Sc2LaAlO6 (scandium lanthanum aluminum oxide) (space group R3)
functional: MACE-MPA-0 (machine-learned potential)
B0: 148 GPa

AsP, 2D slab
functional: PET-MAD-S 1.6 (machine-learned potential)
remark: doubtful: it relaxed to a cell whose proportions differ from the given one's by over 8%
E_form: 0.07 eV per atom

LiF (lithium fluoride) (space group I4/mmm)
functional: rev-vdW-DF2
remark: doubtful
average volume per atom: 10.7 Å^3/atom
experiment: LiF (Fm-3m): volume 8.17 Å³/atom (diffraction)

HfNbCr2Mo4 intermetallic (space group P4/mmm)
functional: SevenNet-0 (machine-learned potential)
E_form: 0.01 eV per atom

HfMoN2 (hafnium molybdenum nitride) (space group Pnnm), uniaxially strained by +0.5% along [010]
functional: PBEsol
a: 5.023 angstrom
unit-cell parameter b: 5.764 angstrom
length of lattice vector c: 2.963 angstrom
theoretical density: 11.71 g/cm3
avg. NN distance rNN: 2.219 angstrom
minimum distance from N to its nearest neighbors: 2.218 angstrom

Li6ZnCl8 (lithium zinc chloride) (space group Fm-3m)
functional: PBE
remark: doubtful
hole effective mass mh* harmonically averaged over directions: 1.642 m_e

SnSb2Te4, 2D slab, in-plane strain: -1.2%, biaxial
functional: r²SCAN
computed Eg: 0.82 eV

InAlPCl (space group R3m)
functional: r2SCAN+D3(BJ)
electron effective mass: 0.37 m_e

TiSi3C4 (space group P3m1)
functional: PBE
hole effective mass mh* harmonically averaged over directions: 0.815 m_e

AgAuCuSn intermetallic (space group P3m1)
functional: PET-OMAD-S (machine-learned potential)
remark: without LO-TO splitting
maximum zone-center phonon frequency (no LO-TO splitting): 218 cm-1

GaYO3 (gallium yttrium oxide) (space group R-3c)
functional: revPBE
electron effective mass: 0.50 m_e

ordered W0.25Mo0.75S2 (space group Cm), uniaxially strained by +2% along [010]
functional: GW (G0W0 from PBE)
computed Eg: 1.28 eV

Pt3Se2Te4 (space group Cm)
functional: r2SCAN+D3(BJ)
a: 12.44 angstrom
unit-cell parameter b: 3.949 angstrom
length of lattice vector c: 8.625 angstrom
theoretical density: 9.853 g/cm3
avg. NN distance rNN: 2.619 angstrom
lattice parameter β (conventional cell): 94.39 degrees

α-chromic oxide
functional: r²SCAN
computed Eg: 2.49 eV
experiment: band gap 3.3 eV (crystalline)

BiCl3 (bismuth(III) chloride) (space group P-31m)
functional: PBE+D3(BJ)
remark: without LO-TO splitting
maximum zone-center phonon frequency (no LO-TO splitting): 238 cm-1

Hf3B2 (hafnium boride) (space group P63/mmc)
functional: PBE
near-Fermi-level density of states (DOS, window half-width ≈ 0.2 eV): 0.649 states/eV per atom

LaYSc2O6 (space group P4/mmm)
functional: PBE
theoretical density: 5.182 g/cm3
avg. NN distance rNN: 2.189 angstrom
a: 5.725 angstrom
length of lattice vector c: 4.046 angstrom
average nearest-neighbor distance at the 6-coordinate Sc site: 2.024 angstrom

MgGe2PbO5 (space group P3m1), pressurized to 1.5 GPa
functional: LDA
remark: doubtful: the gap is so narrow that the bands may be crossed or inverted
computed Eg: 0.07 eV

beta-gallia
functional: revPBE
remark: doubtful: it includes the strain energy of another functional's geometry
E_form: -1.66 eV per atom
experiment: formation enthalpy -1089.1 kJ/mol (β, monoclinic)

Cr3Nb2N5 (space group R-3m), at 3 GPa
functional: LDA
net magnetic moment μ: 0.52 μB/atom

Au4Ag5Sn3 intermetallic (space group P3m1)
functional: SevenNet-l3i5 (machine-learned potential)
E_form: -0.04 eV per atom

4H-carborundum (space group P63mc), biaxial ε∥ = +2.25%, (0001) plane
functional: non-SCC DFTB (tight binding)
remark: without LO-TO splitting
maximum zone-center phonon frequency (no LO-TO splitting): 769 cm-1
experiment: unstrained SiC (3-layer polytype, F-43m): highest zone-centre phonon 795 cm⁻¹ (Raman)

RbMnPBr (space group Cc)
functional: PBEsol
remark: not the ground state
largest local magnetic moment (spin contribution): 2.000 Bohr magnetons

CuAu-I ordered InGaAs2 (space group P-4m2), at 4.5 GPa
functional: PBEsol
average volume per atom: 23.8 Å^3/atom